Task: estimate the GGA-PBE result for GdAlO3 in R-3c (uniaxial strain ε = +3% along [1-100]).
Answer: magnetic moment 1.4 μB/atom

Q: What does GGA-PBE give for GaFe3O6 in R3 (on the lattice of InFe3O6)?
A: The magnetic moment is 0.5 μB/atom.

Q: What does GGA-PBEsol give for FeCl2 in C2/m (uniaxial strain ε = +1.5% along [010]) (remark: not the ground state)?
A: The magnetic moment is 0.0 μB/atom.
When unstrained FeCl2 (R-3m) is measured, the saturation moment per atom is 1.467 μB (single crystal, in a saturating field, 4.2 K, saturation magnetisation above the metamagnetic transition).

Q: What does r²SCAN give for RuN in P-62m (cell parameters taken from TaN)?
A: The magnetic moment is 0.4 μB/atom.

Task: estimate the PBE+U result for SrNi2As2O8 in R-3.
Answer: magnetic moment 0.0 μB/atom

Task: estimate the PBE+U result for an ultrathin sheet of CuNiO4 (both in-plane lattice constants changed by +2%).
Answer: magnetic moment 0.2 μB/atom

Task: estimate the GGA-PBEsol result for GdLaRu4Si4 in Cmmm (ε_biax = +0.5% in the (010) plane).
Answer: magnetic moment 0.7 μB/atom

Q: What does DFT-LDA give for FePtNi6 in Fm-3m?
A: The magnetic moment is 0.9 μB/atom.

Task: estimate the GGA-PBEsol result for Fe3AlB in Pm-3m (cell parameters taken from Fe3AlC).
Answer: magnetic moment 0.8 μB/atom

Q: What does MS2 give for FeCo2Ni in P4/mmm (+2% uniaxial strain along [100])?
A: The magnetic moment is 1.7 μB/atom.

Q: What does GGA-PBEsol give for Nb2FeCo3 in P63/mmc?
A: The magnetic moment is 0.4 μB/atom.

Task: estimate the DFT-LDA result for NaMnVF6 in P42nm (ε_biax = +1% in the (001) plane).
Answer: magnetic moment 0.8 μB/atom

Task: estimate the WC result for Mn2Te3 in R-3c.
Answer: magnetic moment 0.0 μB/atom

Task: estimate the r²SCAN result for an ultrathin sheet of HfTiMoS6.
Answer: magnetic moment 0.2 μB/atom

Q: What does DFT-LDA give for CoNi2 in P-3m1?
A: The magnetic moment is 1.0 μB/atom.

Task: estimate the PBE+D3(BJ) result for MnBi2Te4 in R-3m (remark: not the ground state).
Answer: magnetic moment 0.7 μB/atom